Experimentally, SnSe2 (P-3m1) has a volume of 25.64 Å³/atom (diffraction).
Task: estimate the SCAN result for 1T-SnSe2 (P-3m1).
Answer: V/N 27.3 Å3/atom

When BeO (P63mc) is measured, the volume is 6.90 Å³/atom (diffraction).
Q: What does vdW-DF2 give for wurtzite BeO (P63mc)?
A: The V/N is 7.2 Å3/atom.